DFT results

## Li3Sc3HfSe8 (R-3m, #166)
r2SCAN results
calculated energy band gap: 1.29 eV

## CuPtO3 (Cmmm)
HSE06 results
calculated energy band gap: 2.00 eV

## Ag5Au3S4 (P1, #1)
r2SCAN results
calculated energy band gap: 0.84 eV

## Ba2RhH5 (I4mm, #107)
r2SCAN results
calculated energy band gap: 0.53 eV

## cuprous oxide (Fd-3m, #227)
GW (G0W0@r2SCAN) results
calculated energy band gap: 3.11 eV
measured: Cu2O (Pn-3m): band gap = 2.1 eV (298 K)

## Ca6N3HCl2 (P-3m1, #164)
HSE06 results
calculated energy band gap: 3.28 eV

## Mn2Pd8S (P4/mmm, #123)
r2SCAN results
calculated energy band gap: 0.00 eV

## CaRuIn4 (Cmcm, #63)
r2SCAN results
calculated energy band gap: 0.00 eV

## RaGdSi4N7 (P63mc, #186)
HSE06 results
calculated energy band gap: 3.98 eV

## Zr4Cu2S (C2/m)
r2SCAN results
calculated energy band gap: 0.00 eV

## Sr3Cu4Sn4 (Immm, #71)
r2SCAN results
calculated energy band gap: 0.00 eV

## CaMgBi (I4/mmm, #139)
HSE06 results
calculated energy band gap: 0.00 eV

## CsRbK2OBr2 (I4mm)
HSE06 results
calculated energy band gap: 2.31 eV

## TaNbVO6 (P-31c, #163)
HSE06 results
calculated energy band gap: 1.50 eV

## AuSb2Te (R-3m, #166)
r2SCAN+rVV10 results
calculated energy band gap: 0.00 eV

## Ba2Ca(HPO4)2(H2PO4)2 (P21/c)
HSE06 results
calculated energy band gap: 7.42 eV

## Eu3AsBr3 (Pm-3m, #221)
HSE06 results
calculated energy band gap: 0.77 eV

## K3Tl3NiF8 (R-3m, #166)
r2SCAN+U results
calculated energy band gap: 3.65 eV

## Na3GaS3 (P21/c, #14)
r2SCAN results
calculated energy band gap: 3.32 eV

## Sc6Ge2SiSe3 (C2/m)
HSE06 results
calculated energy band gap: 0.00 eV

## Ba3GeSe5 (Pnma)
r2SCAN+rVV10 results
calculated energy band gap: 1.82 eV

## Ba2(CN2)Cl2 (C2/m, #12)
HSE06 results
calculated energy band gap: 5.20 eV

## TlSc2IO8 (Cmmm, #65)
HSE06 results
calculated energy band gap: 2.97 eV

## Tl3Y2PuSe6 (C2/m, #12)
HSE06 results
calculated energy band gap: 1.83 eV

## potassium cuprate(III) (Cmcm, #63)
HSE06 results
calculated energy band gap: 2.97 eV

## BaSr2PdO5 (Immm, #71)
HSE06 results
calculated energy band gap: 1.18 eV

## Mn2Au (I4/mmm, #139)
r2SCAN results
calculated energy band gap: 0.00 eV
measured: band gap = 0 eV (tetragonal I4/mmm, metallic, no gap)

## BaPt6Sb4 (I-42m, #121)
r2SCAN results
calculated energy band gap: 0.00 eV

## Na5Sm4Si4O16F (I-4, #82)
HSE06 results
remark: 4f levels left out
calculated energy band gap: 6.46 eV

## Zr20Ge13 (P2/m, #10)
r2SCAN results
calculated energy band gap: 0.00 eV

## Ba2SnBi2 (Immm)
r2SCAN+rVV10 results
calculated energy band gap: 0.00 eV

## CsTcHBr6 (P-1, #2)
HSE06 results
calculated energy band gap: 2.46 eV